Simulation summary

Compound; Space group; System; Functional; Computed largest energy gap near the Fermi level [eV]; Computed energy gap between occupied and unoccupied states [eV]; observed
ordered HfGe₀.₅Si₀.₅O₄; I4̄, no. 82; nitrogen replacing oxygen (next to 1 Ge), dopant: N, 12.5%; GGA-PBEsol; 2.753; 0.883; -
ordered Cd₀.₅Zn₀.₅S₀.₅Se₀.₅; Pmm2, no. 25; neutral zinc-on-cadmium antisite defect, 32-atom supercell at +0.75% (100) epitaxial strain, {100} in tetragonal indexing; r2SCAN+rVV10; 1.407; 1.407; Cd0.5Zn0.5S0.5Se0.5 (wurtzite, P63mc): band gap 2.45 eV (film, 300 K, optical transmission)
ordered CdS₀.₇₅Se₀.₂₅; P3m1, no. 156; copper replacing cadmium (site 4 of 4), 1 in every 16 substituted; GGA-PBE; 1.050; 0.000; -
GeSi₂N₄; Pm, no. 6; -; PBE+D3; 3.764; 3.764; -
ordered Sc₀.₅Al₀.₅N; P3m1, no. 156; -; DFT-LDA; 2.723; 2.723; -
Al2TaNbN4O2; P1; -; HSE06+D3(BJ); 4.032; 4.032; -
ordered Cd₀.₇₅Zn₀.₂₅S; P3m1, no. 156; at a (0001) biaxial strain of -2.4%, indices referred to the ordered structure's axes; HSE06@PBE; 2.201; 2.201; -
NaHF2; R-3m; Pt substituting for Na, 1 in 8; optB86b-vdW; 1.089; 1.089; -